SrHfO$_3$ [P4/mbm] by r2SCAN (remark: doubtful: it includes the strain energy of another functional's geometry) -> energy relative to the I4/mcm structure 6.31 meV/atom
CdZnSe2 [P3m1] by PBE -> elastic Debye temperature 213.2 K
CsPbI$_3$ [Pm$\bar{3}$m], lattice parameters set to CsPbBr$_3$ values by PBEsol -> bulk modulus 39 GPa; vs measured: unstrained CsPbI3 (Pnma): bulk modulus 14 GPa (powder, synchrotron XRD in a diamond anvil cell)
WS3 [Pm-3m] by WC -> elastic constant C44 22.23 GPa
InNaO [P4/mmm] by SevenNet-0 (machine-learned potential) -> bulk modulus 43 GPa
LaIr2 [Fd-3m], +2.4% uniaxial strain along [110], other dimensions held by PBEsol -> energy relative to the unstrained cell 9.470 meV/atom, uniaxial stress, positive in tension 6.642 GPa
BaSi [Cmcm] by PBEsol (remark: doubtful) -> mean Fermi velocity 2.715 10⁵ m/s
NiIBr, 2D sheet, isotropic in-plane strain of +2% by PBE (remark: doubtful) -> ionization energy 5.2 eV
Pb$_2$TiSnO$_6$ [Fm$\bar{3}$m] by PBE0 -> calculated band gap 4.9 eV
BiSbTe2 [P3m1], -1.2% biaxial strain in the (0001) plane by PBE+D3(BJ) -> energy relative to the unstrained cell 2.009 meV/atom, mean in-plane stress, positive in tension -0.835 GPa
Ta$_3$Se$_2$S$_4$, 2D sheet by PBE -> work function 5.7 eV
Sc$_2$O$_3$ [R3m] by GW (G0W0 from PBE) -> calculated smallest direct gap 5.505 eV; vs measured: Sc2O3 (Ia-3): band gap 5.7 eV